First-principles data

alpha-titanium (space group P6_3/mmc, no. 194), substitutional Ni, 1 out of 36 / HISS / density of states within about 0.4 eV of the Fermi level 0.610 states/eV per atom
TiCo2Ni3Al4 (space group P4mm), Zn substituting for Al (site 2 of 4), 25% Zn / PBEsol+DMFT / largest lasting moment of a d shell in the paramagnet 0.235 μB / largest instantaneous moment of a d shell 1.609 μB
fluorite neptunia, (1 1 0) face, 9.4 Å thick film / GGA-PBEsol / surface energy 1.34 J/m2
KFrCl2 (space group R-3m, no. 166), (11-20) face, 9.3 Å thick film / PET-MAD-S 1.6+D3(BJ) (machine-learned potential) / surface energy 0.26 J/m2
Pd6MoMg (space group P4/mmm, no. 123), Li replacing Pd (next to 4 Mo and 8 Pd), 1 out of 24 / r²SCAN / lattice constant a 3.916 Å / lattice constant c 7.791 Å / mean distance from the doped site to its 12 nearest neighbours 2.704 Å / change in volume per atom -0.407 %
ε-gallium monoselenide, Hf replacing Ga (site 1 of 2), 1 out of 16 / rVV10 / calculated widest gap near the Fermi level 0.293 eV / calculated gap between filled and empty levels 0.000 eV; vs lab value: undoped GaSe (P-6m2): band gap 2.0 eV (300 K)
Bi2Sc4O (space group I4/mmm, no. 139), (1 0 0) face, 8.6 Å thick film / HSE / work function 3.44 eV
SnPdF6 (space group P-31c, no. 163) / SevenNet-0 (machine-learned potential) / energy of formation -1.91 eV/atom
W3TiN4 (space group Imm2, no. 44), neutral missing N atom (next to 2 Ti and 4 W), calculated in a cell of 32 atoms / GGA-PBEsol / density of states within about 0.4 eV of the Fermi level 0.370 states/eV per atom
PbCd3SeS3 (space group Cm) / GLLB-SC / calculated band gap 2.35 eV
Hf2MoGa5 (space group I4/mmm), neutral Mo vacancy, 32-atom cell / r2SCAN+SOC / density of states within about 0.4 eV of the Fermi level 0.418 states/eV per atom
MoNb4HfN6 (space group R3, no. 146), P replacing N (site 1 of 2), 1 out of 24 / OFR2 / density of states within about 0.4 eV of the Fermi level 0.225 states/eV per atom
CrLa2O6 (space group C2/c, no. 15), S replacing O (site 3 of 3), 1 out of 24 / r²SCAN / substitution energy 3.47 eV
Hf3S2Se2Te2 (space group C2, no. 5) / HSE03 / calculated widest gap near the Fermi level 0.651 eV / calculated gap between filled and empty levels 0.651 eV
AlCuAg2Sc4 (space group R-3m, no. 166), (11-20) face, 4.7 Å thick film / HISS (remark: doubtful: it includes the strain energy of another functional's geometry) / surface energy 1.34 J/m2
Pd6InSn7 (space group Cm) / r²SCAN / energy of formation -0.43 eV/atom
Bi3Ti4Sb (space group R3, no. 146) / MS2 (remark: doubtful: it includes the strain energy of another functional's geometry) / energy of formation -0.31 eV/atom
CeMnSi (space group P4/nmm), neutral H interstitial, 24-atom cell, from the pure elements / PET-OMat-S (machine-learned potential) / defect formation energy -0.46 eV
SnTi2 (space group P6_3/mmc, no. 194), Ca replacing Sn, 1 out of 12 / HSE / substitution energy 3.97 eV
CuLaMgP2 (space group P3m1, no. 156), (11-20) face, 6.2 Å thick film / HSE / electron affinity 3.17 eV
SnCuAuAg, (010)-cut slab, about 9 Å thick, orientation given in the ordered crystal's axes, with indium in place of the outermost silver / r²SCAN / work function 4.16 eV
Ga3Co2Ti3 (space group P-62m, no. 189) / vdW-DF3-opt2 / calculated band gap 0.00 eV
PbTi2Ba3O9 (space group Amm2, no. 38), neutral O self-interstitial, 30-atom supercell, referenced to the pure elements / GGA-PBEsol / defect formation energy 2.57 eV
InZnSiN3 (space group Cc, no. 9) / GGA-PBEsol / mean distance from Zn to its 4 nearest neighbours 2.045 Å